{"formula": "K4CuCl3", "sg": "Pm-3m", "xc": "r2SCAN+rVV10", "DOS effective mass of electrons mde [m0]": 1.99, "lightest principal electron mass [m0]": 0.75, "electron effective mass in the heaviest direction [m0]": 0.75, "splitting between the lowest and next conduction bands at the conduction band minimum [eV]": 1.01, "hole density-of-states effective mass [m0]": 3.16, "lowest hole effective mass in any crystal direction [m0]": 3.06}
{"formula": "tetragonal Tl2HgGeS4", "sg": "I-42m, no. 121", "xc": "r²SCAN", "DOS effective mass of electrons mde [m0]": 0.60, "lightest principal electron mass [m0]": 0.31, "electron effective mass in the heaviest direction [m0]": 0.85, "splitting between the lowest and next conduction bands at the conduction band minimum [eV]": 1.35, "hole density-of-states effective mass [m0]": 1.29, "lowest hole effective mass in any crystal direction [m0]": 0.70}
{"formula": "wulfenite (PbMoO4)", "sg": "I41/a", "xc": "r²SCAN", "DOS effective mass of electrons mde [m0]": 4.66, "lightest principal electron mass [m0]": 0.80, "electron effective mass in the heaviest direction [m0]": 18.15, "splitting between the lowest and next conduction bands at the conduction band minimum [eV]": 0.63, "hole density-of-states effective mass [m0]": 4.59, "lowest hole effective mass in any crystal direction [m0]": 1.22}
{"formula": "gamma-lead(II) orthovanadate", "xc": "r²SCAN", "DOS effective mass of electrons mde [m0]": 11.99, "lightest principal electron mass [m0]": 4.64, "electron effective mass in the heaviest direction [m0]": 5.46, "splitting between the lowest and next conduction bands at the conduction band minimum [eV]": 0.05, "hole density-of-states effective mass [m0]": 7.34, "lowest hole effective mass in any crystal direction [m0]": 1.62}
{"formula": "cubic barium calcium tungsten oxide", "sg": "Fm-3m, no. 225", "xc": "r²SCAN", "DOS effective mass of electrons mde [m0]": 2.25, "lightest principal electron mass [m0]": 0.88, "electron effective mass in the heaviest direction [m0]": 0.88, "splitting between the lowest and next conduction bands at the conduction band minimum [eV]": 1.26, "hole density-of-states effective mass [m0]": 8.05, "lowest hole effective mass in any crystal direction [m0]": 2.52}
{"formula": "trigonal TlLaTeO6", "sg": "P312, no. 149", "xc": "r²SCAN", "DOS effective mass of electrons mde [m0]": 0.50, "lightest principal electron mass [m0]": 0.48, "electron effective mass in the heaviest direction [m0]": 0.61, "splitting between the lowest and next conduction bands at the conduction band minimum [eV]": 2.15, "hole density-of-states effective mass [m0]": 13.19, "lowest hole effective mass in any crystal direction [m0]": 5.32}
{"formula": "Pb2TeO5", "sg": "C2/c", "xc": "r²SCAN", "DOS effective mass of electrons mde [m0]": 0.79, "lightest principal electron mass [m0]": 0.41, "electron effective mass in the heaviest direction [m0]": 0.75, "splitting between the lowest and next conduction bands at the conduction band minimum [eV]": 0.72, "hole density-of-states effective mass [m0]": 3.09, "lowest hole effective mass in any crystal direction [m0]": 1.06}
{"formula": "rhombohedral InCr3Se6", "sg": "R-3, no. 148", "xc": "r²SCAN", "DOS effective mass of electrons mde [m0]": 2.22, "lightest principal electron mass [m0]": 0.71, "electron effective mass in the heaviest direction [m0]": 1.20, "splitting between the lowest and next conduction bands at the conduction band minimum [eV]": 1.07, "hole density-of-states effective mass [m0]": 0.48, "lowest hole effective mass in any crystal direction [m0]": 0.35}
{"formula": "orthorhombic ordered Mg0.5Zn0.5O", "sg": "Pmc21, no. 26", "xc": "r²SCAN", "DOS effective mass of electrons mde [m0]": 0.304, "lightest principal electron mass [m0]": 0.30, "electron effective mass in the heaviest direction [m0]": 0.32, "splitting between the lowest and next conduction bands at the conduction band minimum [eV]": 4.09, "hole density-of-states effective mass [m0]": 5.935, "lowest hole effective mass in any crystal direction [m0]": 1.287}
{"formula": "tetragonal germanous chloride", "sg": "P41212, no. 92", "xc": "r²SCAN", "DOS effective mass of electrons mde [m0]": 1.77, "lightest principal electron mass [m0]": 0.55, "electron effective mass in the heaviest direction [m0]": 2.05, "splitting between the lowest and next conduction bands at the conduction band minimum [eV]": 0.00, "hole density-of-states effective mass [m0]": 1.78, "lowest hole effective mass in any crystal direction [m0]": 0.42}
{"formula": "orthorhombic boron monosulfide", "sg": "Pnnm, no. 58", "xc": "r2SCAN+rVV10", "DOS effective mass of electrons mde [m0]": 2.25, "lightest principal electron mass [m0]": 0.46, "electron effective mass in the heaviest direction [m0]": 2.02, "splitting between the lowest and next conduction bands at the conduction band minimum [eV]": 0.01, "hole density-of-states effective mass [m0]": 1.03, "lowest hole effective mass in any crystal direction [m0]": 0.39, "experiment": "BS (R-3m): hole mass 0.93 m_e (in the basal plane, 295 K, micro-ARPES)"}
{"formula": "orthorhombic NiTeO4", "sg": "Cmmm, no. 65", "xc": "r2SCAN+rVV10", "DOS effective mass of electrons mde [m0]": 0.42, "lightest principal electron mass [m0]": 0.37, "electron effective mass in the heaviest direction [m0]": 0.49, "splitting between the lowest and next conduction bands at the conduction band minimum [eV]": 2.33, "hole density-of-states effective mass [m0]": 3.26, "lowest hole effective mass in any crystal direction [m0]": 2.83}